Task: estimate the r2SCAN result for Li3GaN2 in Ia-3.
Answer: enthalpy of formation -0.7 eV/atom

Q: What does PBE give for CsPt2Ga in R-3m?
A: The enthalpy of formation is -0.4 eV/atom.

Task: estimate the r2SCAN+rVV10 result for barium chromate (BaCrO4) in I-42m.
Answer: enthalpy of formation -2.6 eV/atom
Experiment gives BaCrO4 (Pnma) a formation enthalpy of -1446 kJ/mol.

Q: What does r2SCAN give for NiAs-type vanadium phosphide in P63/mmc (spin polarisation off)?
A: The enthalpy of formation is -0.9 eV/atom.
In the lab, VP (P63/mmc) shows a formation enthalpy of -255.2 kJ/mol (298 K, relative to red phosphorus).

Task: estimate the r2SCAN+D4 result for PtTe4 in C2/m.
Answer: enthalpy of formation -0.1 eV/atom

Task: estimate the r2SCAN result for Gd2O2(OH)Cl in Pm.
Answer: enthalpy of formation -3.0 eV/atom

Q: What does r2SCAN give for UV2Si2C in P4/mmm?
A: The enthalpy of formation is -0.6 eV/atom.

Task: estimate the r2SCAN+rVV10 result for YBF in P-3m1.
Answer: enthalpy of formation -2.2 eV/atom

Task: estimate the r2SCAN result for Mg10Pd9Au2 in I4mm.
Answer: enthalpy of formation -0.7 eV/atom

Q: What does r2SCAN give for La2SbO2 in I4/mmm?
A: The enthalpy of formation is -3.0 eV/atom.

Task: estimate the r2SCAN+rVV10 result for PbBr in I4/mmm.
Answer: enthalpy of formation -0.5 eV/atom

Task: estimate the r2SCAN+rVV10 result for Li4SnSe4 in Pnma.
Answer: enthalpy of formation -1.1 eV/atom